Calculated properties

r2SCAN run on MgZnSSe (space group R3m), -2.4% biaxial strain in the (10-10) plane, other dimensions held finished: theoretical electronic band gap = 2.68 eV
GW (G₀W₀@HSE06) run on tetradymite-type Sb2SeTe2 (space group R-3m, rhombohedral), shear strain of +4.5% between the [1-100] and [0001] directions finished: theoretical electronic band gap = 0.37 eV; vs observed: unstrained Sb2SeTe2 (R-3m): band gap = 0.34 eV (296 K, optical transmission)
evGW0@r2SCAN run on MgAl2O4 (space group Cmcm), +0.5% uniaxial strain along [001] finished: theoretical electronic band gap = 8.60 eV
evGW0@r2SCAN run on In3AlP2AsSb (space group P1, triclinic) finished: theoretical electronic band gap = 1.30 eV
r2SCAN+SOC run on MgPt2Si2 (space group C2/m) finished: theoretical electronic band gap = 0.00 eV
SCAN+rVV10 run on SiS2 (space group Pna21, orthorhombic), (001) biaxial strain, ε = -0.75% finished: theoretical electronic band gap = 3.54 eV
PBEsol+U run on Cu3AlNi2O6 (space group C2/m) finished: theoretical electronic band gap = 0.00 eV
rev-vdW-DF2 run on 2H-WS2 (space group P63/mmc, hexagonal), shear strain of +3.6% between the [0001] and [11-20] directions finished: theoretical electronic band gap = 0.95 eV; vs observed: WS2 (layered van der Waals crystal, P63/mmc): band gap = 1.4 eV (300 K, ionic liquid-gated ambipolar transistor transfer curves)
HSE12 run on V2CGe (space group R3m, rhombohedral) finished: theoretical electronic band gap = 0.00 eV; vs observed: V2CGe (MAX phase, P63/mmc): band gap = 0 eV (a metal, no gap)
HISS run on LiRuBi2O6 (lithium ruthenium bismuth oxide) (space group R3, rhombohedral) (remark: not the ground state; doubtful) finished: theoretical electronic band gap = 2.32 eV
PBEsol run on In4GeO8 (space group C2/m, monoclinic) finished: theoretical electronic band gap = 1.08 eV
MS1 run on ZnMgKBO3Br2 (space group R3, rhombohedral) finished: theoretical electronic band gap = 4.78 eV
r2SCAN run on CaHg2 (space group C2/m) (remark: doubtful) finished: theoretical electronic band gap = 0.00 eV
r2SCAN run on CoIr3Ge4 (cobalt iridium germanide) (space group Pm, monoclinic) finished: theoretical electronic band gap = 0.00 eV
LDA run on Sr9P5N (space group Cm, monoclinic) finished: theoretical electronic band gap = 1.02 eV
HSE12+SOC run on LaScZn4 intermetallic (space group P6/mmm, hexagonal) finished: theoretical electronic band gap = 0.00 eV